DFT results

We ran optPBE-vdW on PbSnLa4Ge4 (P4/m) and found that its electronic DOS in a window of about ±0.2 eV centered on the Fermi energy is 0.488 states/eV per atom. When Ag2Y3La (P4/mmm) is calculated with PBEsol+SOC, the electronic DOS in a window of about ±0.2 eV centered on the Fermi energy is 1.150 states/eV per atom. We ran DFT-PBEsol on Zr3TaAl2C2 (P-3m1) and found that its electronic DOS in a window of about ±0.4 eV centered on the Fermi energy is 0.417 states/eV per atom. When RbCs3OI2 (Immm) (cell parameters taken from Cs3RbOBr2) is calculated with TASK, the calculated bandgap energy is 3.01 eV. When Zn3S2Se (P63mc) (at 8 GPa) is calculated with evGW0@r²SCAN, the calculated bandgap energy is 3.59 eV. When C22H25Br2NO2S2Pb (P-1) is calculated with rVV10 (remark: without LO-TO splitting), the top zone-centre optical mode is 3134 cm^-1. We ran HSE12s on MoHf11 (Immm) and found that its electronic DOS in a window of about ±0.4 eV centered on the Fermi energy is 0.878 states/eV per atom. When RuHfK2O6 (Fm-3m) is calculated with DFT (LDA), the electronic DOS in a window of about ±0.2 eV centered on the Fermi energy is 0.498 states/eV per atom and the largest local spin magnetic moment μ_spin is 0.000 μ_B. When Au3CoZr2 (P4mm) (cell parameters taken from Zr2PdAu3) is calculated with PBEsol+DMFT, the maximum dynamically screened moment of a d shell in the paramagnetic state is 0.709 μ_B, the instantaneous d-shell moment (maximum over sites) is 1.529 μ_B and the quasiparticle mass enhancement is 2.179. When Mg2Cd3InCu2 (C222) is calculated with DFT-PBEsol, the calculated bandgap energy is 0.00 eV. We ran evGW0@r²SCAN on Ga5AsSb4 (I-4) and found that its calculated direct gap E_g,dir is 1.021 eV. Experimentally, GaAs0.2Sb0.8 (alloy, F-43m) has a band gap of 0.68 eV (polycrystal, 300 K, optical). We ran DFT-PBEsol on Ga2Ba3Ge2 (Immm) ((001) biaxial strain, ε = +1.2%) and found that its electronic DOS in a window of about ±0.2 eV centered on the Fermi energy is 0.419 states/eV per atom, its strain energy E_s is 1.935 meV/atom and its average in-plane stress (σ_xx + σ_yy)/2 (tensile > 0) is 0.874 GPa. When cubic PbCsBr3 (+1% uniaxial strain parallel to [110]) is calculated with DFT-r2SCAN, the electron effective mass is 0.23 m₀. When Mg4SiGeO8 (F-43m) (-1.5% biaxial strain in the (001) plane) is calculated with DFT-PBEsol, the calculated direct gap E_g,dir is 4.046 eV. We ran vdW-DF3-opt1 on CuIn5 (P4/mmm) and found that its mean atomic volume is 23.1 A^3/atom. We ran DFT-r2SCAN on AuSr8N4 (R-3m) and found that its formation energy is -0.74 eV per atom. When Na3NO3Se (R3c) is calculated with M06-2X, the calculated bandgap energy is 6.46 eV. When PtRh2In6 (P-3m1) is calculated with PBEsol+DMFT, the maximum dynamically screened moment of a d shell in the paramagnetic state is 0.041 μ_B, the instantaneous d-shell moment (maximum over sites) is 1.108 μ_B and the quasiparticle mass enhancement is 1.051. We ran DFT-HSE06 on Au2AlBSe4 (I-4) and found that its calculated direct gap E_g,dir is 1.327 eV. When Sn3HgPb2S6 (C2/m) is calculated with DFT-r2SCAN, the optical absorption threshold at 10 per micron is 1.381 eV, the power reflection coefficient at 589 nm is 41.64 %, the 589 nm refractive index is 4.210, the optical extinction coefficient at a wavelength of 589 nm is 1.308, the 193 nm refractive index is 1.014 and the optical extinction coefficient at a wavelength of 193 nm is 1.848. When MnS (I-4m2) is calculated with DFT-PBEsol, the bulk modulus is 57 GPa. Experimentally, MnS (Fm-3m) has a bulk modulus of 74 GPa (powder, X-ray diffraction in a diamond anvil cell). We ran DFT-PBEsol on Au6MnHf (C2/m) (+2.4% uniaxial strain parallel to [010]) and found that its first-shell Hf bond distance (max.) is 2.958 Å and its mean transverse strain ε_trans is -0.971 %. We ran DFT-HSE06 on V4ZnAlC2 (P-6m2) and found that its calculated bandgap energy is 0.00 eV. When Li2TlICl2 (I-42m) is calculated with DFT-PBEsol, the calculated direct gap E_g,dir is 3.214 eV.